Simulation summary

PBEsol run on Ge₂Ni₂PdW (space group P4mm) (remark: without LO-TO splitting) finished: top optical phonon = 290 cm⁻¹
HSE06 run on CdPb₄S₃Se₂ (space group I4mm) (remark: without LO-TO splitting) finished: top optical phonon = 226 cm⁻¹
PBEsol run on KLiZnO2 (space group P3m1) (remark: without LO-TO splitting) finished: top optical phonon = 548 cm⁻¹
PBEsol run on Ti2PdAu3 (space group P4mm), on the lattice of Zr2PdAu3 (remark: without LO-TO splitting) finished: top optical phonon = 218 cm⁻¹
LDA run on Pb2Sn2S3Se (space group R-3m), -4.5% uniaxial strain along [0001] (remark: without LO-TO splitting) finished: top optical phonon = 236 cm⁻¹
r²SCAN run on Cl₆Cs₂KRh (space group Fm3̄m) (remark: without LO-TO splitting) finished: top optical phonon = 320 cm⁻¹
HSE06+D3 run on HfS₃SeZr (space group Pm), under uniaxial strain of -2% in the [001] direction (remark: without LO-TO splitting) finished: top optical phonon = 330 cm⁻¹
PET-OMat-S (machine-learned potential) run on Rh2O3(II)-type In₂O₃, (010) plane strained biaxially by -3% (remark: without LO-TO splitting) finished: top optical phonon = 611 cm⁻¹ [lab value: unstrained In2O3 (cubic bixbyite, Ia-3): highest zone-centre phonon = 628 cm⁻¹ (powder, 300 K, Raman scattering)]
PBEsol run on RbLi2Sb (space group R3m) (remark: without LO-TO splitting) finished: top optical phonon = 393 cm⁻¹
r²SCAN run on InSn (space group P4/mmm) (remark: without LO-TO splitting) finished: top optical phonon = 81 cm⁻¹
PET-OMat-S+D3(BJ) (machine-learned potential) run on ordered GaTe₀.₇₅Se₀.₂₅ (space group Pm), +4.5% [100]/[010] shear strain (remark: without LO-TO splitting) finished: top optical phonon = 281 cm⁻¹
PET-OMAD-S (machine-learned potential) run on Ba₃Zn₂ (space group P3̄m1) (remark: without LO-TO splitting) finished: top optical phonon = 100 cm⁻¹
r²SCAN run on NiTa₂W (space group P4/mmm) (remark: without LO-TO splitting) finished: top optical phonon = 205 cm⁻¹
PET-OMat-S (machine-learned potential) run on C₄MoSi₂Ti (space group P3m1), P = 4 GPa (remark: without LO-TO splitting) finished: top optical phonon = 783 cm⁻¹
r²SCAN run on zinc-blende MgSe, P = 1.5 GPa (remark: without LO-TO splitting) finished: top optical phonon = 286 cm⁻¹
r²SCAN run on BeCdSe₂ (space group Cm), (010) plane strained biaxially by -2.25% (remark: without LO-TO splitting) finished: top optical phonon = 523 cm⁻¹
AM05 run on MoN₂Zn (space group P6₃/mmc) (remark: without LO-TO splitting) finished: top optical phonon = 726 cm⁻¹
PBEsol run on MoTa₄Ti (space group C2/m), under uniaxial strain of -1.5% in the [100] direction (remark: without LO-TO splitting) finished: top optical phonon = 238 cm⁻¹
SevenNet-l3i5 (machine-learned potential) run on LaSSeTl (space group P6̄m2) (remark: without LO-TO splitting) finished: top optical phonon = 226 cm⁻¹
PBEsol run on BeSe₂Zn (space group Pna2₁), P = 6 GPa (remark: without LO-TO splitting) finished: top optical phonon = 569 cm⁻¹
r²SCAN run on Zn3CdIn2P2N8 (space group P1) (remark: without LO-TO splitting) finished: top optical phonon = 924 cm⁻¹
SevenNet-0 (machine-learned potential) run on CoMn₃ (space group Pmmm) (remark: without LO-TO splitting) finished: top optical phonon = 266 cm⁻¹
SOGGA run on AsBaIrO₆ (space group P312) (remark: without LO-TO splitting) finished: top optical phonon = 708 cm⁻¹
AM05 run on CaRhO6I (space group P312) (remark: without LO-TO splitting) finished: top optical phonon = 654 cm⁻¹
SevenNet-0 (machine-learned potential) run on MgO₂Sr (space group P3₁21) (remark: without LO-TO splitting) finished: top optical phonon = 611 cm⁻¹
PBEsol run on GeHf₂O₈Pb (space group Cmm2) (remark: without LO-TO splitting) finished: top optical phonon = 760 cm⁻¹
PBEsol run on Ga₂GeMgN₄ (space group I4̄) (remark: without LO-TO splitting) finished: top optical phonon = 696 cm⁻¹
rev-vdW-DF2 run on PtS₂Se₂Sn (space group P3̄m1) (remark: without LO-TO splitting) finished: top optical phonon = 311 cm⁻¹
HSE06 run on PtCu3 (space group Pm-3m), +3% uniaxial strain along [110], other dimensions held (remark: without LO-TO splitting) finished: top optical phonon = 213 cm⁻¹
PET-MAD-S 1.6+D3(BJ) (machine-learned potential) run on CsLiMgTe₂ (space group I4̄m2) (remark: without LO-TO splitting) finished: top optical phonon = 319 cm⁻¹
SOGGA run on CFe₂Ga₂Y (space group P4/mmm), (001) plane strained biaxially by -3% (remark: without LO-TO splitting) finished: top optical phonon = 713 cm⁻¹
r2SCAN+D3(BJ) run on Y2N (space group R-3m) (remark: without LO-TO splitting) finished: top optical phonon = 382 cm⁻¹